r2SCAN with the RPA's correction gives ScAg₃ (I4/mmm, No. 139) a RPA-corrected average energy of a set of vacancies of 1.27 eV.
the study of doping limits (r2SCAN, against HSE06's band edges) predicts that Cs2Sn2O3 (R-3m) has a p-type Fermi-level pinning energy above the valence-band maximum of -0.75 eV and a CBM energy minus n-type Fermi-level pinning energy of -0.09 eV.
r²SCAN gives BaCuSi2O6 (I4/mmm) a net spin moment of 0.00 μB per atom.
HSE gives LiAgZn₄Al₂O₈ (Pm, No. 6) a calculated bandgap of 2.64 eV.
r2SCAN+rVV10 predicts that the (11-23) surface of Sn8TeS7 (R3) has a surface energy of 0.36 J/m2.
r²SCAN predicts that full-Heusler Fe₂NbAl has an incompressibility of 225 GPa.
r²SCAN gives Lu₃AlC₃ (Pnma, No. 62) a shear modulus of 80 GPa and a Young's modulus E of 199 GPa.
r²SCAN gives CoNi12Ga2Sb (P4/mmm) (remark: the magnetic order is undecided) a largest local moment of 2.12 μ_B, a μ_0M_s of 0.00 T, a magnitude of the spin polarisation P at the Fermi energy of 0.00 % and an energy advantage of parallel spin alignment over the best alternative arrangement of -1 meV per magnetic atom.
LDA predicts that the (102) face of NbPt₇B (P4/mcc, No. 124) (remark: perhaps lowered by a distortion) has a surface energy of 1.66 J/m2.
HSE gives Sr2ZrMoO6 (P21/c) a calculated minimum direct energy gap of 1.64 eV.
a fit to the RPA's screening (on r2SCAN's bands) gives Bi₃SbS₆ (P2₁/m, No. 11) an inverse screening length of 1.21 Å⁻¹.
r2SCAN+U+rVV10 gives Ba6Fe7O16Cl (I-42d) a net spin moment of 0.17 μB per atom.
r²SCAN gives NaNd₃SiS₇ (P6₃, No. 173) a shear modulus of 37 GPa and a Young's modulus E of 95 GPa.
HSE gives NaAl₂SnP₃ (R3m, No. 160) a calculated minimum direct energy gap of 2.44 eV.
Measurements on SnSe (Fm-3m) find a volume of 27.27 Å³/atom (diffraction). HSE06+D3 predicts that SnSe (Cmc2₁, No. 36) has an atomic volume of 25.2 Å^3/atom.
HSE06 with spin-orbit coupling where it matters, over all directions predicts that LaAgO2 (R-3m) has an effective mass of electrons of 0.73 m₀.